Calculated properties

We ran HSEsol on Ba<sub>6</sub>Al<sub>4</sub>(B<sub>6</sub>O<sub>13</sub>)(B<sub>6</sub>O<sub>14</sub>)(BO<sub>3</sub>)<sub>2</sub> in P-1 and found that its computed E<sub>gap</sub> is 6.27 eV.
When MnAs (P63/mmc) is measured, the saturation moment per atom is 1.7 μB (NiAs type, 0 K). We ran rev-vdW-DF2 on α-MnAs in P63/mmc and found that its magnetic moment per atom is 1.36 Bohr magnetons per atom.
When alpha-VIr in Cmmm is calculated with r2SCAN, the cohesive energy is 6.50 eV per atom.
When NaAsS2 (P21/c) is measured, the volume is 23.13 Å³/atom (diffraction). We ran r2SCAN on NaAsS2 in P21/c and found that its cell volume per atom is 23.6 Å³/atom.
We ran rVV10 on rhenium tetraboride (ReB<sub>4</sub>) in P6<sub>3</sub>/mmc and found that its enthalpy of formation is -0.14 eV per atom.
Measurements on K3B6O10Br (R3m) find a = 10.115, c = 8.859 Å (single crystal). When K<sub>3</sub>B<sub>6</sub>O<sub>10</sub>Br in R3m is calculated with PBE, the a-axis lattice constant is 10.201 angstrom and the unit-cell edge length c is 9.063 angstrom.
When Sc<sub>5</sub>Ga<sub>3</sub> in P6<sub>3</sub>/mcm is calculated with PBE+D3, the cell volume per atom is 20.3 Å³/atom.
When orthorhombic lanthanum scandium oxide is calculated with vdW-DF2, the enthalpy of formation is -3.89 eV per atom.
Experiment gives ThS2 (Pnma) a formation enthalpy of -626.3 kJ/mol, or -2.164 eV/atom (298 K). When cotunnite-type thorium disulphide is calculated with PBE, the enthalpy of formation is -2.00 eV per atom.
When monoclinic potassium hexafluoroyttrate is calculated with r2SCAN+D3 (remark: the highest polar mode's), the zone-center transverse-optic mode frequency ω<sub>TO</sub> is 418 1/cm.
Measurements on TbN (Fm-3m) find a = 4.922 Å (powder). When NaCl-type terbium(III) nitride is calculated with r2SCANh, the a-axis lattice constant is 4.922 angstrom.
Measurements on TiAl (tetragonal P4/mmm) find a = 2.831, c = 4.067 Å (phase in multiphase Ta-doped Ti-Al alloy, XRD Rietveld refinement). When L10 titanium monoaluminide is calculated with r2SCAN0, the a-axis lattice constant is 2.817 angstrom and the unit-cell edge length c is 4.107 angstrom.